Calculated properties

Hf2Li6O7 (space group C2/c, no. 15), +2.4% axial strain in the [100] direction by HSE06@PBE => theoretical electronic band gap 5.86 eV
GaLiSTe (space group Aem2, no. 39) by PBEsol => enthalpy of formation -0.74 eV per atom
t-HfO2, ε_biax = -2% in the (001) plane by rSCAN => volume per atom 10.6 Å³ per atom; vs measured: unstrained HfO2 (P21/c): volume 11.53 Å³/atom (diffraction)
Al2TeSe, sheet by r²SCAN (remark: doubtful) => conduction band minimum below the vacuum level 3.58 eV
ordered Mg0.5Cd0.5Sn0.5Ge0.5O3 (space group R3, no. 146) by r²SCAN => lattice constant a 5.247 angstrom, unit cell dimension c 13.79 angstrom, D_calc 6.424 g/cc, average nearest-neighbor distance 1.969 angstrom
BiHf2KO6 (space group P4/mmm, no. 123) by r²SCAN => volume per atom 13.7 Å³ per atom
C2GeSn2 (space group Imm2, no. 44) by PET-OMAD-S (machine-learned potential) (remark: doubtful: the cells may differ in a second way, such as a distortion that only some of them made, so their differences needn't come from the stated change) => volume per atom 19.7 Å³ per atom
CGe2Si2Ta (space group P3m1, no. 156) by PET-OMat-S (machine-learned potential) => enthalpy of formation 0.30 eV per atom